DFT results

rocksalt HfC [Fm-3m] | revTPSS | lattice parameter along the a axis 4.627 angstrom [measured: a = 4.644 Å (NaCl type)]
K2AgVS4 [Fddd] | GGA-PBEsol | lattice parameter along the a axis 5.686 angstrom | unit-cell edge length b 12.841 angstrom | c 22.064 angstrom [measured: a = 5.807, b = 12.939, c = 22.296 Å (diffraction, on the paper's own axes)]
V6O13 [C2/m] | PBE+U | lattice parameter along the a axis 12.052 angstrom | unit-cell edge length b 3.695 angstrom | c 10.273 angstrom | lattice parameter β 100.87 deg [measured: a = 11.922, b = 3.68, c = 10.138 Å (on the paper's own axes)]
PrFe4P12 [Im-3] | r²SCAN0 | lattice parameter along the a axis 7.754 angstrom [measured: a = 7.813 Å (diffraction)]
KBH4 [P42/nmc] | revTPSS | lattice parameter along the a axis 4.714 angstrom | c 6.619 angstrom [measured: a = 4.684, c = 6.571 Å (low-temperature tetragonal, below 197 K)]
pyrite-type OsS2 [Pa-3] | DFT-LDA | lattice parameter along the a axis 5.574 angstrom [measured: a = 5.64 Å (C2 pyrite)]
skutterudite CoSb3 | r²SCAN-L | lattice parameter along the a axis 9.111 angstrom [measured: a = 9.034 Å (skutterudite, powder X-ray diffraction reference card)]
KAg2SbS4 [I-42m] | LAK | lattice parameter along the a axis 6.951 angstrom | c 8.882 angstrom [measured: a = 6.886, c = 8.438 Å (crystal structure determination)]